Q: What does HSE give for hexagonal AlW$_4$GeC$_2$ in P-6m2, hexagonal (remark: without LO-TO splitting)?
A: The ω$_{max}$(Γ) is 636 cm⁻¹.

Q: What does GGA-PBEsol give for Ge2STe in R3m (+1.5% biaxial strain in the (0001) plane) (remark: without LO-TO splitting)?
A: The ω$_{max}$(Γ) is 199 cm⁻¹.

Task: estimate the EAM (force field) result for tetragonal Co-Ag-Cu compound Co$_5$AgCu in I4mm, tetragonal (remark: without LO-TO splitting).
Answer: ω$_{max}$(Γ) 299 cm⁻¹

Task: estimate the SevenNet-0 (machine-learned potential) result for LaGdO3 in P2/c (remark: without LO-TO splitting).
Answer: ω$_{max}$(Γ) 510 cm⁻¹

Q: What does GGA-PBEsol give for cubic Mg-Pd-Ag compound MgPd$_2$Ag in F-43m, cubic (remark: without LO-TO splitting)?
A: The ω$_{max}$(Γ) is 247 cm⁻¹.

Q: What does PET-OMat-S (machine-learned potential) give for ScTiFe2C in P4/mmm (remark: without LO-TO splitting)?
A: The ω$_{max}$(Γ) is 671 cm⁻¹.

Q: What does WC give for Rb2LiCrH6 in P-3m1 (remark: without LO-TO splitting)?
A: The ω$_{max}$(Γ) is 1505 cm⁻¹.

Q: What does PET-OMat-S (machine-learned potential) give for tetragonal tungsten iridium nickel germanide (WIrNi$_2$Ge$_2$) in P4mm, tetragonal (remark: without LO-TO splitting)?
A: The ω$_{max}$(Γ) is 291 cm⁻¹.

Task: estimate the MACE-MPA-0 (machine-learned potential) result for hexagonal Ni-Au-In compound Ni$_7$AuIn$_4$ in P-6m2, hexagonal (remark: without LO-TO splitting).
Answer: ω$_{max}$(Γ) 227 cm⁻¹

Q: What does PET-OMAD-S+D3(BJ) (machine-learned potential) give for triclinic CH$_3$F$_2$NOS in P-1, triclinic (1 GPa) (remark: without LO-TO splitting)?
A: The ω$_{max}$(Γ) is 3067 cm⁻¹.

Task: estimate the GGA-PBEsol result for c-boron nitride (under biaxial strain of +2% in the (111) plane) (remark: without LO-TO splitting).
Answer: ω$_{max}$(Γ) 1044 cm⁻¹
In experiments on unstrained BN (zinc blende (cubic), F-43m), the highest zone-centre phonon is 1056 cm⁻¹ (Raman scattering).

Task: estimate the SevenNet-0 (machine-learned potential) result for monoclinic potassium bismuth niobium sulfide (KBi$_2$NbS$_6$) in C2/m, monoclinic (remark: without LO-TO splitting).
Answer: ω$_{max}$(Γ) 468 cm⁻¹

Task: estimate the r2SCAN+D3(BJ) result for monoclinic C$_2$H$_4$P$_4$ in Cc, monoclinic (1.5 GPa) (remark: without LO-TO splitting).
Answer: ω$_{max}$(Γ) 3113 cm⁻¹

Task: estimate the GGA-PBEsol result for rhombohedral Ga$_2$BaGeO$_6$ in R-3, rhombohedral (remark: without LO-TO splitting).
Answer: ω$_{max}$(Γ) 610 cm⁻¹

Q: What does MACE-MPA-0 (machine-learned potential) give for orthorhombic Pd-Pb compound PdPb$_4$ in Ccce, orthorhombic (remark: without LO-TO splitting)?
A: The ω$_{max}$(Γ) is 111 cm⁻¹.

Task: estimate the HSE06+D3(BJ) result for triclinic C$_{18}$H$_{10}$Cl$_2$ in P-1, triclinic (4 GPa) (remark: without LO-TO splitting).
Answer: ω$_{max}$(Γ) 3260 cm⁻¹